First-principles data

1. Lu2Si2O7 (Fd-3m): MACE-MPA-0 (machine-learned potential) shear modulus (Hill average) 119.8 GPa, Young's modulus (Hill average) 305.0 GPa, elastic constant C11 429.6 GPa, elastic constant C12 121.2 GPa, elastic constant C44 101.1 GPa, Poisson's ratio (Hill average) 0.273; vs experimental value: Lu2Si2O7 (C2/m): Young's modulus 178 GPa
2. NaAsSeTe (R3m): PET-MAD-S 1.6 (machine-learned potential) shear modulus (Hill average) 13.49 GPa, Young's modulus (Hill average) 36.05 GPa, elastic constant C11 61.83 GPa, elastic constant C12 34.86 GPa, elastic constant C13 21.93 GPa, elastic constant C33 52.60 GPa
3. wurtzite InP (P63mc): PBE shear modulus (Hill average) 31.07 GPa, Young's modulus (Hill average) 79.40 GPa, elastic constant C11 104.5 GPa, elastic constant C12 42.27 GPa, elastic constant C13 30.47 GPa; vs experimental value: InP (F-43m): shear modulus 33 GPa, Young's modulus 86 GPa
4. VWN2 (P-3m1): SevenNet-0 (machine-learned potential) shear modulus (Hill average) 136.4 GPa, Young's modulus (Hill average) 364.7 GPa, elastic constant C11 570.9 GPa, elastic constant C12 336.2 GPa, elastic constant C13 212.5 GPa, elastic constant C33 697.9 GPa
5. Au4CsSe3 (P4/mmm): PET-OMAD-S (machine-learned potential) shear modulus (Hill average) 10.15 GPa, Young's modulus (Hill average) 28.16 GPa, elastic constant C11 50.65 GPa, elastic constant C12 40.36 GPa, elastic constant C13 37.31 GPa, elastic constant C33 45.75 GPa
6. β-HGaO2 (Pmn21): PET-OMAD-S (machine-learned potential) shear modulus (Hill average) 101.4 GPa, Young's modulus (Hill average) 249.6 GPa, Poisson's ratio (Hill average) 0.231, longitudinal speed of sound in a polycrystal 7.303 km/s, transverse speed of sound in a polycrystal 4.321 km/s, elastic Debye temperature 716.9 K
7. ordered Ta0.5Nb0.5N (P3m1): SevenNet-0 (machine-learned potential) shear modulus (Hill average) 48.25 GPa, Young's modulus (Hill average) 134.4 GPa, elastic constant C11 262.2 GPa, elastic constant C12 155.9 GPa, elastic constant C13 163.0 GPa, elastic constant C33 456.7 GPa
8. Hf2ZnMgO6 (R3), constrained to the MgZnGe2O6 lattice: SevenNet-l3i5 (machine-learned potential) shear modulus (Hill average) 51.09 GPa, Young's modulus (Hill average) 143.8 GPa, elastic constant C11 353.1 GPa, elastic constant C12 273.9 GPa, elastic constant C13 203.7 GPa, elastic constant C33 305.7 GPa
9. ScVB4 (Pmmm): MACE-MPA-0 (machine-learned potential) shear modulus (Hill average) 194.7 GPa, Young's modulus (Hill average) 454.6 GPa
10. Ag2BaSe2 (I4/mmm): PBE shear modulus (Hill average) 17.82 GPa, Young's modulus (Hill average) 47.54 GPa, elastic constant C11 84.31 GPa, elastic constant C12 24.85 GPa, elastic constant C13 33.27 GPa
11. Sn3STe2 (I4/mmm): PET-MAD-S 1.6 (machine-learned potential) shear modulus (Hill average) 19.97 GPa, Young's modulus (Hill average) 51.60 GPa, elastic constant C11 69.19 GPa, elastic constant C12 43.71 GPa, elastic constant C13 10.17 GPa, elastic constant C33 106.1 GPa
12. LaSc2S4I (P4/mmm): PET-MAD-S 1.6 (machine-learned potential) shear modulus (Hill average) 8.29 GPa, Young's modulus (Hill average) 23.58 GPa, elastic constant C11 77.51 GPa, elastic constant C12 57.24 GPa, elastic constant C13 29.70 GPa, elastic constant C33 72.15 GPa
13. BeSe (F-43m), on the lattice of BeS: PBEsol shear modulus (Hill average) 63.92 GPa, Young's modulus (Hill average) 167.9 GPa, elastic constant C11 206.2 GPa, elastic constant C12 122.0 GPa, elastic constant C44 84.58 GPa
14. wurtzite GaN (P63mc): PET-OMat-S (machine-learned potential) shear modulus (Hill average) 116.6 GPa, Young's modulus (Hill average) 285.0 GPa, elastic constant C11 340.8 GPa, elastic constant C12 104.1 GPa, elastic constant C13 70.57 GPa, elastic constant C33 366.5 GPa; vs experimental value: shear modulus 118 GPa, Young's modulus 308 GPa (single crystal), C11 390 GPa (wurtzite, single crystal, bulk), C12 145 GPa (single crystal, 300 K), C13 106 GPa (wurtzite, single crystal, bulk), C33 379 GPa (wurtzite)
15. ordered Sn0.5Ge0.5S (R-3m): MACE-MPA-0 (machine-learned potential) shear modulus (Hill average) 25.83 GPa, Young's modulus (Hill average) 68.44 GPa, elastic constant C11 95.45 GPa, elastic constant C12 39.56 GPa, elastic constant C13 56.57 GPa, elastic constant C33 91.36 GPa
16. Al3GaB2N6 (P3m1): PET-MAD-S 1.6 (machine-learned potential) shear modulus (Hill average) 106.9 GPa, Young's modulus (Hill average) 278.3 GPa, elastic constant C11 352.3 GPa, elastic constant C12 190.4 GPa, elastic constant C13 115.1 GPa, elastic constant C33 579.8 GPa
17. PdPtFe6 (P4/mmm): EAM (force field) shear modulus (Hill average) 42.79 GPa, Young's modulus (Hill average) 117.1 GPa, elastic constant C11 169.1 GPa, elastic constant C12 136.9 GPa, elastic constant C13 138.4 GPa, elastic constant C33 167.6 GPa
18. aluminum nitride (AlN) (F-43m): PET-OMat-S+D3(BJ) (machine-learned potential) shear modulus (Hill average) 126.8 GPa, Young's modulus (Hill average) 313.7 GPa, elastic constant C11 297.2 GPa, elastic constant C12 149.1 GPa, elastic constant C44 181.9 GPa, Poisson's ratio (Hill average) 0.237; vs experimental value: AlN (P63mc): shear modulus 127 GPa (ceramic, hot pressed, 1% porosity), Young's modulus 320 GPa (ceramic, 170 W/m/K grade substrate); AlN (hexagonal, P63mc): Poisson's ratio 0.25 (ceramic)
19. chalcopyrite zinc tin arsenide: PET-OMat-S (machine-learned potential) shear modulus (Hill average) 27.61 GPa, Young's modulus (Hill average) 70.13 GPa, elastic constant C11 73.23 GPa, elastic constant C12 39.25 GPa, elastic constant C13 39.10 GPa, elastic constant C33 75.86 GPa; vs experimental value: Young's modulus 97.7 GPa
20. GaAlO3 (R32): PBE shear modulus (Hill average) 111.0 GPa, Young's modulus (Hill average) 284.1 GPa, elastic constant C11 395.5 GPa, elastic constant C12 159.4 GPa, elastic constant C13 112.8 GPa
21. InSc2N3 (I4/mmm): PET-MAD-S 1.6 (machine-learned potential) shear modulus (Hill average) 131.3 GPa, Young's modulus (Hill average) 319.7 GPa, elastic constant C11 387.0 GPa, elastic constant C12 64.79 GPa, elastic constant C13 118.7 GPa, elastic constant C33 321.4 GPa
22. HfTiCN (P4/mmm): SevenNet-l3i5 (machine-learned potential) shear modulus (Hill average) 164.7 GPa, Young's modulus (Hill average) 409.8 GPa, elastic constant C11 449.4 GPa, elastic constant C12 169.8 GPa, elastic constant C13 140.2 GPa, elastic constant C33 621.0 GPa
23. zinc blende Si0.5Ge0.5 (F-43m): LAK shear modulus (Hill average) 65.02 GPa, Young's modulus (Hill average) 153.8 GPa, elastic constant C11 147.3 GPa, elastic constant C12 47.46 GPa, elastic constant C44 77.62 GPa
24. ordered Ga0.5Al1.5O3 (R-3): PBEsol shear modulus (Hill average) 111.2 GPa, Young's modulus (Hill average) 278.5 GPa, elastic constant C11 425.8 GPa, elastic constant C12 120.8 GPa, elastic constant C13 77.93 GPa
25. Zn4WO7 (F-43m): LDA shear modulus (Hill average) 36.46 GPa, Young's modulus (Hill average) 102.2 GPa, elastic constant C11 197.8 GPa, elastic constant C12 159.7 GPa, elastic constant C44 56.20 GPa
26. ordered HgS0.75Se0.25 (P3m1): PBEsol shear modulus (Hill average) 15.09 GPa, Young's modulus (Hill average) 41.60 GPa, elastic constant C11 78.61 GPa, elastic constant C12 50.33 GPa, elastic constant C13 41.68 GPa, elastic constant C33 90.50 GPa
27. Bi3Sr2K5 (I4/mmm): MACE-MPA-0 (machine-learned potential) shear modulus (Hill average) 8.11 GPa, Young's modulus (Hill average) 20.42 GPa, elastic constant C11 28.83 GPa, elastic constant C12 12.04 GPa, elastic constant C13 8.51 GPa, elastic constant C33 16.93 GPa
28. ZnAg2Ni (P4/mmm): MACE-MPA-0 (machine-learned potential) shear modulus (Hill average) 40.33 GPa, Young's modulus (Hill average) 107.1 GPa, elastic constant C11 135.9 GPa, elastic constant C12 98.87 GPa, elastic constant C13 85.63 GPa, elastic constant C33 127.8 GPa
29. In3La (Pm-3m): PBE shear modulus (Hill average) 27.70 GPa, Young's modulus (Hill average) 69.99 GPa, elastic constant C11 82.90 GPa, elastic constant C12 32.51 GPa, elastic constant C44 29.51 GPa, Poisson's ratio (Hill average) 0.263
30. GaInSc2O6 (P-6m2): SevenNet-0+D3(BJ) (machine-learned potential) shear modulus (Hill average) 61.11 GPa, Young's modulus (Hill average) 163.4 GPa, elastic constant C11 259.2 GPa, elastic constant C12 158.1 GPa, elastic constant C13 116.8 GPa, elastic constant C33 220.7 GPa
31. In4Te2SeS (P3m1): PET-MAD-S 1.6+D3(BJ) (machine-learned potential) shear modulus (Hill average) 14.13 GPa, Young's modulus (Hill average) 36.14 GPa, elastic constant C11 61.93 GPa, elastic constant C12 21.29 GPa, elastic constant C13 12.69 GPa, elastic constant C33 38.05 GPa
32. NbBa2InO6 (P4/mmm): SevenNet-0 (machine-learned potential) shear modulus (Hill average) 71.04 GPa, Young's modulus (Hill average) 179.9 GPa, elastic constant C11 251.9 GPa, elastic constant C12 84.35 GPa, elastic constant C13 74.47 GPa, elastic constant C33 195.2 GPa